DFT results

According to r2SCANh, Sr2In4O7N (space group P1) (two dopants in close proximity) (remark: doubtful) has a computed widest gap in the density of states around EF of 1.328 eV.

At the DD-r2SCANH level, a N atom occupying an O lattice site (NO) (site 3 of 3) in silica (SiO2) (space group Ama2) (1 of 24 replaced) (remark: doubtful) shows a computed widest gap in the density of states around EF of 6.859 eV. Experiment gives undoped SiO2 (quartz, P3121) a band gap of 9.0 eV (approximate).

At the HSE level, a vanadium atom occupying a Ta lattice site in Mn2Ta2O7 (manganese tantalum oxide) (space group C2/m) (1 of 6 replaced) (remark: not the ground state) shows a computed widest gap in the density of states around EF of 2.944 eV, a computed E_gap (HOMO-LUMO) of 2.944 eV, a total spin moment ms of the cell of 30 μB and a largest on-site spin moment of 4.389 μB.

According to PBEsol+D3(BJ), a Pb atom occupying an As lattice site (PbAs) in rhombohedral arsenic telluride (1 of 14 replaced) has a computed widest gap in the density of states around EF of 0.365 eV and a computed E_gap (HOMO-LUMO) of 0.000 eV. In the lab, undoped As2Te3 (amorphous) shows an optical gap of 0.83 eV (300 K, liquid quenched).

At the HSE06+D3(BJ) level, a Br atom occupying an I lattice site (BrI) in Ti2Cl3I3 (space group P-62m) (1 of 9 replaced) shows a computed widest gap in the density of states around EF of 1.668 eV and a computed E_gap (HOMO-LUMO) of 1.668 eV.

At the optB88-vdW level, an In atom occupying a Cd lattice site (InCd) in CdZn3Te4 (cadmium zinc telluride) (space group R3m) (1 of 4 replaced) shows a computed widest gap in the density of states around EF of 0.665 eV and a computed E_gap (HOMO-LUMO) of 0.000 eV.

According to DFT-LDA, In3Ga3Al2P8 (indium gallium aluminum phosphide) (space group P222) has a computed widest gap in the density of states around EF of 1.159 eV and a computed E_gap (HOMO-LUMO) of 1.159 eV.

According to GGA-PBEsol, a Rh atom occupying a Ti lattice site (RhTi) in tetragonal strontium titanate (space group I4/mcm) (1 of 8 replaced) (remark: doubtful: the cell isn't fully relaxed) has a computed widest gap in the density of states around EF of 1.386 eV and a computed E_gap (HOMO-LUMO) of 0.000 eV. Experiment gives undoped SrTiO3 (perovskite, I4/mcm) a band gap of 3.22 eV (single crystal, 8 K, photoluminescence).

According to HSE, ScInN2 (scandium indium nitride) (space group P1) has a computed widest gap in the density of states around EF of 2.781 eV and a computed E_gap (HOMO-LUMO) of 2.781 eV.

According to OFR2, Ga2Se2Te (space group I41md) has a computed widest gap in the density of states around EF of 1.891 eV and a computed E_gap (HOMO-LUMO) of 1.891 eV.

According to HSE, Ga4PAs3 (space group Pm) has a computed widest gap in the density of states around EF of 1.723 eV and a computed E_gap (HOMO-LUMO) of 1.723 eV. In experiments on Ga4PAs3 (alloy, F-43m), the band gap is 1.72 eV (film, photoluminescence).

According to HSE, GaAl6Sb7 (gallium aluminum antimonide) (space group R3m) has a computed widest gap in the density of states around EF of 1.385 eV and a computed E_gap (HOMO-LUMO) of 1.385 eV.